Simulation summary

[DFT (PBEsol)] zinc germanium nitride (ZnGeN2) (No. 14): theoretical minimum direct band gap = 1.652 eV [lab value: ZnGeN2 (Pna21): band gap = 3.2 eV (powder, diffuse reflectance at room temperature)]
[DFT (PBEsol)] alpha-cesium tin iodide (remark: doubtful: the gap is so narrow that the bands may be crossed or inverted): theoretical band-gap energy = 0.14 eV